- 9R-barium metasilicate, -4.5% uniaxial strain along [1-100], other dimensions held: r2SCAN calculated minimum direct energy gap 5.109 eV
- Cu₂SnS₃ (dicopper tin trisulfide) in Imm2, at 6 GPa: BEEF-vdW electronic DOS in a window of about ±0.2 eV centered on the Fermi energy 0.049 states/eV per atom
- SrRhGa in P4/nmm, +1.5% biaxial strain in the (001) plane, other dimensions held: HISS electronic DOS in a window of about ±0.2 eV centered on the Fermi energy 0.137 states/eV per atom, E_strain 5.203 meV/atom, avg. in-plane stress (+ = tension) 2.289 GPa
- Mg₂AsPSe₆ in R3: LDA calculated bandgap energy 1.43 eV
- Ca₄SSe₃ in Pmmm: PET-MAD-S 1.6+D3(BJ) (machine-learned potential) E_form -2.41 eV per atom
- HfTeHBr in R3m: MACE-MPA-0+D3(BJ) (machine-learned potential) E_form -1.06 eV per atom
- BaMg₄Ga₂Al in P4/mmm: r2SCAN volumetric mass density 3.321 g/cm³, mean nearest-neighbour distance 2.857 Å, cell length a 4.705 Å, c-axis lattice parameter 9.056 Å, average distance from the Al site to its 8 nearest neighbors 2.857 Å
- Cu₂CdGeS₂Te₂ in C2: HSE06 E_form -0.40 eV per atom
- Ag₃TeF in R3: SevenNet-0 (machine-learned potential) volume per atom 22.1 Å^3/atom
- Hf₂ZrSeTe₅ in P3m1, at 6 GPa: HSE06+D3(BJ) calculated bandgap energy 0.00 eV
- Mn₂AlGe in I4mm, +2% uniaxial strain along [110]: HSE06 calculated bandgap energy 0.00 eV
- Ag₂CdSiS₂Se₂ in Fmm2: DD-RSH-CAM+SOC calculated minimum direct energy gap 2.091 eV
- 2H-tungsten disulfide in P6₃/mmc, -1.5% uniaxial strain along [1-100]: LDA E_strain 3.198 meV/atom, uniaxial tensile stress (negative in compression) -3.919 GPa
- LuHBr in R3̄m: r2SCAN electronic DOS in a window of about ±0.2 eV centered on the Fermi energy 0.120 states/eV per atom
- Ba₂TiSnS₆ in Fm3̄m: PBEsol volume per atom 23.2 Å^3/atom
- K2LiAlH6 in Fm-3m, at 1.5 GPa: PBEsol (remark: without LO-TO splitting) ω_max(Γ) 1517 cm-1
- K₂ClBr in P4/mmm: PBEsol lowest q = 0 optical phonon frequency ν_opt (minus sign if imaginary) 48.02 cm-1, direction-averaged optical dielectric constant 2.497, polarization-averaged long-wavelength refractive index 1.580, optical birefringence (extraordinary minus ordinary) -0.002
- RbTl₂CO₃F in P2₁/m: PBEsol volume per atom 18.3 Å^3/atom
- Hf₃CO₂ in Immm, on the lattice of Hf3CN2: MACE-MPA-0 (machine-learned potential) (remark: without LO-TO splitting) ω_max(Γ) 568 cm-1
- Ti₂Pt₂InSb in I4̄2d: HSE06 cell length a 6.163 Å, c-axis lattice parameter 12.37 Å, volumetric mass density 10.21 g/cm³, mean nearest-neighbour distance 2.660 Å, avg. distance from Sb to its 4 NNs 2.647 Å
- AlB₂N₂P in I4̄m2, at 5 GPa: HSE06 calculated bandgap energy 2.05 eV
- In₃Ge in I4/mmm: HSE06 (remark: doubtful: it relaxed to a cell whose proportions differ from the given one's by over 8%) volume per atom 24.7 Å^3/atom
- Cu₂CdI₄ in I4̄2m: DSH calculated bandgap energy 3.78 eV
- β-Sn in I41/amd, -0.5% uniaxial strain along [001]: r2SCAN volume per atom 27.5 Å^3/atom; vs measured: unstrained Sn (I41/amd): volume 27.05 Å³/atom (diffraction)
- Sc₂PdCu₂ in I4/mmm: BEEF-vdW E_form -0.49 eV per atom
- YGaH₆ in R3̄m, +2% biaxial strain in the (0001) plane, other dimensions held: HSE06 electronic DOS in a window of about ±0.2 eV centered on the Fermi energy 0.042 states/eV per atom, E_strain 3.818 meV/atom, avg. in-plane stress (+ = tension) 3.463 GPa
- LuScCS in R3m: PBEsol lowest q = 0 optical phonon frequency ν_opt (minus sign if imaginary) 156.6 cm-1
- CaMo₂O₅ in P2₁/m, -1.5% biaxial strain in the (100) plane: r2SCAN cell length a 5.328 Å, cell length b 3.287 Å, c-axis lattice parameter 11.65 Å, volumetric mass density 5.079 g/cm³, mean nearest-neighbour distance 1.936 Å, shortest Ca–neighbor distance in the first coordination shell 2.382 Å
- Sc₄As₃S in Cmmm: PBEsol E_form -1.59 eV per atom
- ZrFeRhGa in F-43m, +0.75% biaxial strain in the (001) plane: HSE06 volume per atom 14.7 Å^3/atom
- PdPtGe in P6₃mc: r2SCAN phonon contribution to the basal-plane electrical resistivity at 300 K 6.877 micro-ohm cm, phonon contribution to the c-axis resistivity at 300 K 8.330 micro-ohm cm, electron-phonon coupling constant λ 0.241, electron mean free path λ (300 K) 16.27 nm
- TlGeGaF6 in P3: DSH calculated bandgap energy 7.70 eV